First-principles data

Q: What does GGA-PBE give for monoclinic CrMoO4 (C2/m)?
A: The G-modulus is 117 GPa and the tensile modulus is 300 GPa.

Q: What does GGA-PBE give for Cu2B3S2 (I4/m)?
A: The G-modulus is 11 GPa and the tensile modulus is 28 GPa.

Task: estimate the r²SCAN result for HfFe2P2 (I4/mmm).
Answer: G-modulus 133 GPa and tensile modulus 336 GPa

Task: estimate the r²SCAN result for TiCd (P4/mmm).
Answer: G-modulus 48 GPa and tensile modulus 124 GPa

Q: What does r²SCAN give for trirutile-type nickel antimonate?
A: The G-modulus is 102 GPa and the tensile modulus is 262 GPa.

Q: What does GGA-PBE give for monoclinic NaB2F7 (C2)?
A: The G-modulus is 3 GPa and the tensile modulus is 8 GPa.

Task: estimate the r²SCAN result for xenotime-type lutetium phosphate.
Answer: G-modulus 76 GPa and tensile modulus 196 GPa
Measurements on LuPO4 (I41/amd) find a shear modulus of 73.3 GPa (Hill average of elastic constants measured by Brillouin scattering) and a Young's modulus of 192.1 GPa (Hill average of elastic constants measured by Brillouin scattering).

Q: What does r²SCAN give for cubic ruthenium monophosphide (P213) (spin polarization neglected)?
A: The G-modulus is 91 GPa and the tensile modulus is 239 GPa.

Task: estimate the r²SCAN result for MgV2Rh4Pd5 (P4/mmm).
Answer: G-modulus 100 GPa

Task: estimate the r2SCAN+rVV10 result for PbBeO2 (Pca21).
Answer: G-modulus 22.8 GPa and tensile modulus 59.2 GPa

Task: estimate the r²SCAN result for VMo2B6 (R-3m).
Answer: G-modulus 242 GPa and tensile modulus 575 GPa

Task: estimate the r²SCAN result for rhombohedral ZrAl3C3 (R3m).
Answer: G-modulus 142 GPa and tensile modulus 340 GPa

Task: estimate the r²SCAN result for rhombohedral Y2ZrBe4S (R-3m).
Answer: G-modulus 73 GPa and tensile modulus 174 GPa

Q: What does r²SCAN give for α-protactinium (spin polarization neglected)?
A: The G-modulus is 47 GPa and the tensile modulus is 121 GPa.

Task: estimate the r2SCAN+rVV10 result for trigonal TlC3F (P-3m1).
Answer: G-modulus 40 GPa and tensile modulus 100 GPa

Task: estimate the r2SCAN+rVV10 result for monoclinic Ag3AuTe2 (Pc).
Answer: G-modulus 12 GPa and tensile modulus 31 GPa

Q: What does r²SCAN give for tetragonal NpOSe (P4/nmm)?
A: The G-modulus is 66 GPa and the tensile modulus is 166 GPa.

Task: estimate the r2SCAN+rVV10 result for orthorhombic K2MgBr4 (Cmmm).
Answer: G-modulus 9 GPa and tensile modulus 23 GPa

Task: estimate the GGA-PBE result for Heusler Cu2TiAl.
Answer: G-modulus 57 GPa and tensile modulus 151 GPa

Task: estimate the r2SCAN+rVV10 result for orthorhombic NaCaAs (Pnma).
Answer: G-modulus 14 GPa

Q: What does r²SCAN give for trigonal KAlSi (P-3m1)?
A: The G-modulus is 6 GPa and the tensile modulus is 16 GPa.

Q: What does r2SCAN+rVV10 give for trigonal Ba2PtOsN2 (P-3m1)?
A: The G-modulus is 27 GPa and the tensile modulus is 72 GPa.

Task: estimate the r²SCAN result for VWPt2 (I-4m2) (no spin).
Answer: G-modulus 114 GPa and tensile modulus 300 GPa

Task: estimate the r2SCAN+rVV10 result for NaAlGeO4 (P2/m).
Answer: G-modulus 47.5 GPa and tensile modulus 122 GPa